antifluorite Mg2Ge (space group Fm-3m) (+2% biaxial strain in the (111) plane, other dimensions held) was studied in HSE06, where its average nearest-neighbor distance equals 2.767 Å, its minimum first-shell coordination distance d_min of Ge equals 2.767 Å and its longest center-to-vertex distance in the Ge coordination polyhedron equals 2.811 Å.

Within PBEsol, monoclinic Cd2 K2 Sr1 Te4 (space group C2/m, No. 12) (remark: doubtful) is found to have an orientationally averaged effective hole mass (harmonic average) of 0.621 mₑ.

Within WC, monoclinic Ag3 Al2 Co2 (space group C2/m, No. 12) is found to have a density of states N(E) averaged over approximately EF ± 0.2 eV of 0.682 states/eV per atom.

orthorhombic ordered In0.875Al0.125P (space group Amm2, No. 38) was studied in r²SCAN+D3(BJ), where its electron band mass equals 0.10 mₑ.

A freestanding sheet of Mg1 S1 Se1 Sn1 (biaxially strained in plane by +1.5%) was studied in HSE06, where its calculated direct band gap equals 2.249 eV.

Within r²SCAN, tetragonal Ge1 O4 Ti1 (space group I-4, No. 82) (remark: doubtful: two programs disagree under PBEsol) is found to have an average nearest-neighbor distance of 1.749 Å and a unit cell dimension a of 5.521 Å.

rhombohedral Co6 Nb4 Ta3 (space group R-3m, No. 166) ((0001) biaxial strain, ε = -1.5%) was studied in r²SCAN, where its cell volume per atom equals 13.8 Å³/atom.

Zr2Pt2Se5Te3 (space group P3m1) (+1.2% biaxial strain in the (0001) plane) was studied in r²SCAN+D3(BJ), where its unit cell dimension a equals 3.903 Å, its cell length c equals 22.98 Å, its crystal density equals 7.397 g/cm3, its average nearest-neighbor distance equals 2.670 Å, its minimum first-shell coordination distance d_min of Pt equals 2.578 Å and its longest center-to-vertex distance in the Pt coordination polyhedron equals 2.649 Å.

tetragonal Al8 Ga4 Ni1 Pt1 Y2 (space group I4/mmm, No. 139) was studied in PBEsol, where its formation energy from the elements equals -0.58 eV per atom.

Within r²SCAN+rVV10, h-boron nitride (space group P63/mmc, No. 194) is found to have a cell volume per atom of 8.8 Å³/atom. Measurements on BN (P63/mmc) find a volume of 9.04 Å³/atom (diffraction).

Within PBEsol, cubic As1 Pd1 Se1 (space group P213, No. 198) is found to have a density of states N(E) averaged over approximately EF ± 0.4 eV of 0.435 states/eV per atom.

Within r²SCAN+rVV10, trigonal S7 Sn1 Y4 (space group P-3m1, No. 164) (at a pressure of 1 GPa) is found to have a unit cell dimension a of 3.998 Å, a cell length c of 21.32 Å, a crystal density of 3.932 g/cm3, an average nearest-neighbor distance of 2.706 Å, a minimum first-shell coordination distance d_min of S of 2.610 Å and a longest center-to-vertex distance in the S coordination polyhedron of 2.911 Å.

Au3B2 (space group Imma) was studied in r²SCAN, where its crystal density equals 14.17 g/cm3, its average nearest-neighbor distance equals 2.251 Å, its unit cell dimension a equals 3.218 Å, its b-axis lattice constant equals 5.608 Å, its cell length c equals 15.91 Å and its mean radius of the first coordination shell around the gold site equals 2.310 Å.

Within ωB97X, triclinic At1 Cl2 I1 (space group P-1, No. 2) is found to have a calculated band gap of 5.47 eV.

tetragonal Al4 Ni1 Rh1 Ru2 (space group P4mm, No. 99) was studied in r²SCAN+rVV10 (remark: doubtful), where its density of states N(E) averaged over approximately EF ± 0.2 eV equals 0.459 states/eV per atom.

Within r²SCAN, ScTe (space group P63/mmc) (+2% biaxial strain in the (0001) plane) is found to have a density of states N(E) averaged over approximately EF ± 0.2 eV of 0.609 states/eV per atom, a strain energy Es of 5.467 meV atom⁻¹ and an average in-plane normal stress (+ tensile, − compressive) of 1.718 GPa.

A sheet of AsSbSeTe2 was studied in HSE06@PBE, where its calculated direct band gap equals 0.912 eV.

Within r²SCAN, VNbTaO6 (space group P42nm) (remark: not the ground state) is found to have a crystal density of 6.745 g/cm3, an average nearest-neighbor distance of 1.996 Å, a unit cell dimension a of 4.774 Å, a cell length c of 9.090 Å and a mean distance d_avg of the 6 nearest atoms from the Nb site of 2.006 Å.

trigonal Al6 Cu3 Pt1 (space group P3m1, No. 156) ((0001) biaxial strain, ε = -1.2%) was studied in AM05, where its density of states N(E) averaged over approximately EF ± 0.2 eV equals 0.277 states/eV per atom.

rhombohedral Br1 Ca4 H1 N2 (space group R-3m, No. 166) was studied in PBEsol+D3, where its calculated band gap equals 2.25 eV.

Within LAK, PdSn (space group Pnma) (+1.6% uniaxial strain along [010]) is found to have a density of states N(E) averaged over approximately EF ± 0.2 eV of 0.229 states/eV per atom.

Cs4MgCdGe2 (space group C2/m) (on the lattice of Cs4MgCdPb2) was studied in PBEsol (remark: doubtful: the gap is so narrow that the bands may be crossed or inverted), where its calculated direct band gap equals 0.030 eV.

FeRu7 (space group Fm-3m) was studied in MACE-MPA-0 (machine-learned potential), where its formation energy from the elements equals 0.15 eV per atom.

monoclinic Fe3 Ni7 (space group C2/m, No. 12) ((001) biaxial strain, ε = +1.5%) was studied in PBEsol+DMFT, where its max. long-lived d moment (PM state) equals 2.575 μB and its instantaneous d-shell moment (maximum over sites) equals 2.780 μB.

tetragonal In1 O1 Te2 Y1 (space group P4/nmm, No. 129) was studied in r²SCAN, where its crystal density equals 5.941 g/cm3, its average nearest-neighbor distance equals 2.614 Å, its unit cell dimension a equals 3.964 Å, its cell length c equals 16.89 Å and its mean radius of the first coordination shell around the tellurium site equals 3.111 Å.

NiCo3 (space group P4/nmm) was studied in EAM (force field), where its lowest zone-centre optic mode frequency (negative when imaginary) equals 78.97 1/cm.

Within PBEsol, Ti3Pt (space group Pm-3m) is found to have a formation energy from the elements of -0.49 eV per atom.

Within r²SCAN, tetragonal N5 O2 Ta2 Y3 (space group I4/mmm, No. 139) (at a pressure of 15 GPa) is found to have a calculated direct band gap of 0.730 eV.

Within HSE06, rhombohedral Au3 Cs1 K2 Sb2 (space group R-3m, No. 166) is found to have a formation energy from the elements of -0.54 eV per atom.

Within r²SCAN+rVV10, monoclinic Co1 Ni6 Pt1 Si8 (space group Pm, No. 6) ((001) biaxial strain, ε = -2%) is found to have a density of states N(E) averaged over approximately EF ± 0.4 eV of 0.259 states/eV per atom.

Within LDA, triclinic C20H16Br2 (space group P-1, No. 2) ((001) biaxial strain, ε = -0.75%) is found to have a calculated band gap of 3.24 eV.

rhombohedral H6 Lu1 Rh1 (space group R-3m, No. 166) was studied in r²SCAN, where its calculated direct band gap equals 2.294 eV.